Computed values

| Crystal | Symmetry | Functional | Remark | Volume [Å³/atom] | experiment |
|---|---|---|---|---|---|
| K2Na3Ag3Se4 | Cm | SevenNet-0 (machine-learned potential) | - | 29 | - |
| ordered TaTe1.5S0.5 | P3m1, trigonal | rev-vdW-DF2 | - | 26 | - |
| ordered Hf0.5Ti0.5O2 | Pmn2_1, orthorhombic | SevenNet-l3i5 (machine-learned potential) | - | 19 | - |
| In4CuAg | I422, tetragonal | DFT (PBE) | - | 22 | - |
| Mn2Ru3 | Immm | DFT (PBE) | not the ground state | 13 | - |
| BeZr | C2/m, monoclinic | PET-OMAD-S (machine-learned potential) | - | 16 | - |
| cubic antiperovskite Ca3GeO | Pm-3m | DFT (PBEsol) | - | 20 | volume = 21.14 Å³/atom (diffraction) |
| PtRuGeSi | P2_1, monoclinic | DFT (PBE) | - | 14 | - |
| Ba2Sr2Hf3ZrO12 | P-1 | MACE-MPA-0+D3(BJ) (machine-learned potential) | - | 14 | - |
| Ni3Pd2 | Immm, orthorhombic | MEAM (force field) | - | 13 | - |
| MnAsPO6 | P312, trigonal | MACE-MPA-0 (machine-learned potential) | - | 10 | - |
| Cs | P6_3/mmc, hexagonal | CHGNet 0.3.0 (machine-learned potential) | - | 119 | Cs (Im-3m): volume = 111.66 Å³/atom (78 K, diffraction) |
| ordered BiAsSe0.5Te2.5 | P2/m, monoclinic | PET-OMAD-S+D3(BJ) (machine-learned potential) | - | 28 | - |
| SnSi4C5 | R3m | DFT (PBEsol) | - | 11 | - |
| NiMnSe2 | R3m, rhombohedral | rev-vdW-DF2 | - | 20 | - |
| ordered Mg0.25Zn0.75SiO3 | C2, monoclinic | rigid-ion Morse (force field) | - | 11 | - |
| SnSi2O6 | C2, monoclinic | MACE-MPA-0 (machine-learned potential) | - | 15 | - |
| 2H-NbLiS2 | - | CHGNet 0.3.0 (machine-learned potential) | - | 16 | volume = 15.49 Å³/atom (diffraction) |
| GeSb2SeTe3 | R3m, rhombohedral | rev-vdW-DF2 | - | 30 | - |
| Ge5C | I-4m2, tetragonal | DFT (PBEsol) | - | 19 | - |
| Y2GaSn2As | Amm2 | DFT (PBE) | - | 24 | - |
| ordered SrHf0.5Zr0.5O3 | P4/mcc, tetragonal | PBEsol+U | - | 14 | - |
| V2HfNbO8 | C222, orthorhombic | MACE-MPA-0 (machine-learned potential) | - | 13 | - |
| SnGeSi2O8 | Pmmm | DFT (PBEsol) | - | 9 | - |
| ordered Na0.5Li0.5Si2N3 | Cm, monoclinic | DFT (PBEsol) | - | 10 | - |
| ordered Cd0.5Hg0.5Se0.5Te0.5 | R3m, rhombohedral | SevenNet-0 (machine-learned potential) | - | 33 | - |
| La3PTe2 | I4/mmm, tetragonal | MACE-MPA-0 (machine-learned potential) | - | 32 | - |
| ordered Ga0.75Al0.25Sb | P3m1, trigonal | PET-OMAD-S (machine-learned potential) | - | 29 | - |
| LaIrSi-type PtBaAs | - | DFT (PBE) | - | 26 | - |
| MoNbB4 | Immm, orthorhombic | optB88-vdW | - | 9 | - |
| Si4Ge3Sn | P3m1 | MACE-MPA-0 (machine-learned potential) | - | 23 | - |
| WHfTiVO8 | P2 | SevenNet-l3i5 (machine-learned potential) | - | 13 | - |